Calculated properties

Cu2CoSnS4 (copper cobalt tin sulphide) (#42), +1% uniaxial strain along [001] by SevenNet-0 (machine-learned potential) -> volume per atom 19.7 Å³ per atom [experiment: unstrained Cu2CoSnS4 (I-42m): volume 19.63 Å³/atom (diffraction)]
WMoN2 (Pmc21), +3% biaxial strain in the (100) plane by SevenNet-l3i5 (machine-learned potential) -> volume per atom 10.7 Å³ per atom
LaCo2Ge2 (#139), at 8 GPa by r²SCAN -> calculated bandgap 0.00 eV
BiVSe4 (#65) by revPBE -> calculated bandgap 0.00 eV
ThB12 (thorium dodecaboride) (#225), +2.4% biaxial strain in the (111) plane, other dimensions held by r²SCAN -> density of electronic states g(E) within roughly 0.4 eV on either side of the Fermi level 0.129 states/eV per atom, strain energy E_s 18.25 meV/atom, half-trace of the in-plane stress tensor (compression negative) 13.68 GPa
BiSbO4 (bismuth antimonate) (#115) by optB88-vdW (remark: doubtful) -> density of electronic states g(E) within roughly 0.2 eV on either side of the Fermi level 0.382 states/eV per atom
Rb2VPAs (#71), at 1.5 GPa by PET-OMat-S (machine-learned potential) -> volume per atom 27.8 Å³ per atom
ScVB4 (Pmmm) by GGA-PBE -> density of electronic states g(E) within roughly 0.2 eV on either side of the Fermi level 0.204 states/eV per atom
wurtzite cadmium monosulfide (#186), +2% uniaxial strain along [11-20] by PBE0@PBE -> calculated bandgap 2.80 eV [experiment: unstrained CdS (wurtzite, P63mc): band gap 2.5 eV]
Sn2GeSiO8 (C2), -1.5% uniaxial strain along [100] by HSE06@PBE -> calculated lowest direct band-gap energy E_dir 4.427 eV
ReSSe (#160) by optB88-vdW -> formation energy from the elements -0.27 eV/atom
InBP2 (#160) by MACE-MPA-0 (machine-learned potential) (remark: without LO-TO splitting) -> highest optical phonon frequency at Γ 595 cm^-1
Cu3PS4 (Pmn21), +6.75% shear strain between [100] and [001] by r²SCAN -> static k value 10.1
Sb2S3 (diantimony trisulfide) (#166), -1.5% biaxial strain in the (0001) plane by LDA (VWN) (remark: doubtful: it includes the strain energy of another functional's geometry) -> strain energy E_s -0.521 meV/atom
AlInGa2O6 (#164), +1.5% biaxial strain in the (10-10) plane, other dimensions held by GGA-PBEsol (remark: doubtful) -> harmonic average of the effective mass of holes over crystal directions 1.327 m_e
In5PS4Cl2 (#38) by RPBE -> harmonic average of the effective mass of holes over crystal directions 0.493 m_e